Sb2S3 (diantimony trisulfide) [P-3m1], two-dimensional structure, N = 2 layers / LDA / electron affinity 5.31 eV
Tl3VSe4 [I-43m], As substituting for Se, 1 in 16 / mBJ / net spin moment of the cell 1.001 μB / largest spin moment on one atom 0.243 μB
cesium rubidium tin iodide CsRbSnI6 [F-43m], substitutional Nb on the Sn site, 1-in-4 replacement / GGA-PBEsol (remark: doubtful: the moment doesn't fit the electron count, so bands are partly filled on this k-mesh) / net spin moment of the cell 0.717 μB / largest spin moment on one atom 0.367 μB
Bi2SeTe2 [R3m], sheet, 1 layer / LDA (remark: doubtful: it includes the strain energy of another functional's geometry) / formation energy -0.16 eV per atom
Ni2B [I4/mcm], (101) surface, 4.9 Å film / GGA-PBE / mean distance to the nearest neighbour 2.046 Å / distance between the film's outermost nuclei 3.540 Å / shortest distance between two atoms 2.044 Å
Nb2W2Mo [Cm], Zr substituting for Nb (8-fold site), 16.7% Zr / r²SCAN / density of states within about 0.4 eV of the Fermi level 0.634 states/eV per atom
3R-tungsten(IV) sulfide, two-dimensional structure, 1 monolayer / PW91 / ionization potential 5.73 eV [measured: WS2 (R3m): ionisation energy = 5.74 eV (film, 1 layer)]
intermetallic YPtGa [P-62m] / r²SCAN / density of states within about 0.2 eV of the Fermi level 0.660 states/eV per atom
demicheleite-(I) (bismuth thioiodide) [Pnma], substitutional Cl on the S site, 1-in-8 replacement / PBE+D3 (remark: doubtful) / net spin moment of the cell 0.272 μB / largest spin moment on one atom 0.069 μB
rock-salt silver monobromide [Fm-3m], (001)-oriented surface, 8.8 Å thick / PBE+D3(BJ) / ionization potential 5.33 eV [measured: AgBr (Fm-3m): ionisation energy = 6 eV (p-type)]
ordered InAs0.5P0.5 [P-4m2] / revTPSS (remark: doubtful: so small a gap may close between the k-points) / calculated band gap 0.04 eV
Cd3Zn3S5Se [P3m1], neutral Cd vacancy (site 2 of 3), 36-atom cell / GGA-PBEsol (remark: doubtful: the moment doesn't fit the electron count, so bands are partly filled on this k-mesh) / calculated widest gap near the Fermi level 1.077 eV / calculated gap between filled and empty levels 0.000 eV